monoclinic ordered MoS0.5Se1.5 (Cm) by PBE+D3(BJ) -> unit-cell edge length a 12.64 Å, lattice parameter b 3.250 Å, unit-cell parameter c 5.625 Å, calculated density 6.694 g/cc, nearest-neighbor distance averaged over all atoms 2.463 Å, β angle of the conventional unit cell 98.42 deg
(001)-oriented aragonite-type SrCO3 surface, slab thickness = 8.5 Å by PBE+D3 (remark: doubtful: it includes the strain energy of another functional's geometry) -> surface energy γ 0.85 J/m^2
rhombohedral RuCuAl4 (R-3m) by PET-OMat-S (machine-learned potential) -> V/N 16.6 Å^3/atom
2H-TaS2 (P63/mmc), sheet, 2 layers by r²SCAN -> mean density of states in a window of roughly ±0.2 eV centred on EF 0.723 states/eV per atom
tetragonal SiC (I4/mmm), B on the C site, doped at 1 in 16, biaxially strained by +2% in the (001) plane by r²SCAN (remark: doubtful: it includes the strain energy of another functional's geometry) -> substitution energy 1.16 eV
orthorhombic MoO3 by GLLB-SC -> CBM effective mass 1.19 m₀
hexagonal CaIn2As2 (P63/mmc), neutral Li interstitial defect, 30 atoms per supercell by PBE -> largest displacement of a host atom 0.101 Å
ScNbGa2 (P4/mmm), (110) surface, 8.2 Å film by MACE-MPA-0 (machine-learned potential) -> surface energy γ 1.27 J/m^2
Sb4S3SeTe2 (Pm) by LDA (remark: doubtful: the gap is so narrow that the bands may be crossed or inverted) -> computed energy band gap 0.14 eV
monoclinic ordered Hf0.5Ti0.5NCl (P21/m), freestanding sheet, 1-layer by PET-MAD-S 1.6+D3(BJ) (machine-learned potential) -> E_f -1.97 eV atom⁻¹
trigonal ordered PtSe1.5Te0.5 (P-3m1), neutral interstitial Se, 36-atom supercell, referenced to the pure elements by r²SCAN+rVV10 (remark: doubtful: it includes the strain energy of another functional's geometry) -> formation enthalpy 2.79 eV
zinc-blende Si0.5Ge0.5 by PW91 -> V/N 21.9 Å^3/atom
BiSbTe3 (P21/m) by PBE+D3(BJ) -> unit-cell edge length a 7.501 Å, lattice parameter b 4.327 Å, unit-cell parameter c 10.36 Å, calculated density 7.259 g/cc, nearest-neighbor distance averaged over all atoms 3.034 Å, β angle of the conventional unit cell 103.9 deg
monoclinic ordered Hf0.125Ti0.875Si (Pm), vanadium on the Ti site (site 7 of 7), 1-in-14 replacement by r²SCAN -> substitution energy 0.86 eV
BiSb3Te6, neutral Sb on the Te site (site 4 of 6) in a sheet, 20 atoms per supercell by PBE+D3 -> workfunction 4.91 eV
(110)-oriented β-Li3Sb surface, slab thickness = 4.6 Å by PBE -> EA 2.88 eV [experiment: Li3Sb (hexagonal, P63/mmc): electron affinity = 2.9 eV (n-type photocathode)]
(110)-oriented rock-salt SrO surface (Fm-3m), slab thickness = 7.2 Å by HSE06 -> EA 1.22 eV [experiment: SrO (Fm-3m): electron affinity = 1 eV]
quartz (SiO2) (P3221), (0001) slab, slab thickness = 5.4 Å by r²SCAN0+D4 -> computed Eg^dir 6.547 eV [experiment: bulk SiO2 (P42/mnm): optical gap = 8.75 eV (single crystal, 290 K, optical absorption threshold)]
monoclinic HfSn2Se6 (C2/m) by PBE+D3(BJ) -> avg. interlayer spacing 6.050 Å
SnGeS2 (Pmc21), sheet, 2 layers by HSE06@PBE -> computed Eg^dir 1.810 eV
cubic BAs (F-43m), (110) surface, 6.8 Å film by PBE0@PBE -> computed energy band gap 1.85 eV [experiment: BAs (cubic, F-43m): band gap = 2.1 eV (single crystal, (110) face, approximate, interior of cleaved surface, p-type, possible tip-induced band bending, scanning tunnelling spectroscopy)]
(010)-oriented orthorhombic HfPdSi surface (Pnma), slab thickness = 5.8 Å by PBEsol -> nearest-neighbor distance averaged over all atoms 2.526 Å, slab thickness d between the centres of the outermost atoms 4.066 Å, shortest interatomic distance 2.365 Å
(11-20)-oriented rhombohedral YScIn2N4 surface (R-3m), slab thickness = 8.3 Å by PBEsol -> workfunction 3.81 eV
Pb2SeTe (R-3m), (11-20) surface, 6.8 Å film by PBEsol -> workfunction 4.39 eV
rhombohedral SnBiSbTe4 (R3m), neutral Bi on the Sn site, 28-atom supercell, referenced to the pure elements by optB88-vdW (remark: doubtful: it includes the strain energy of another functional's geometry) -> formation enthalpy 0.69 eV
AlAs, (110)-cut slab, approximately 8 Å thick, with Sb on the outermost As sites by PBE0@PBE -> EA 3.75 eV
TiO2(B) (C2/m) by PBE -> V/N 12.2 Å^3/atom [experiment: TiO2 (P42/mnm): volume = 10.39 Å³/atom (diffraction)]
orthorhombic YAl3N4 (Pmmm) by r²SCAN (remark: doubtful: it includes the strain energy of another functional's geometry) -> E_f -1.32 eV atom⁻¹
(010)-oriented monoclinic Ge2ScSbTe5 surface (Cm), slab thickness = 11.9 Å by HSE06 -> computed energy band gap 1.17 eV
monoclinic CuGaI4 (C2/m) by LDA -> E_f -0.62 eV atom⁻¹
triclinic ordered In0.375Ga0.125Al0.5N (P1) by SevenNet-l3i5+D3(BJ) (machine-learned potential) -> V/N 12.4 Å^3/atom
(100)-oriented monoclinic Al4N3F3 surface (C2), slab thickness = 4.1 Å by PBEsol -> IP 4.47 eV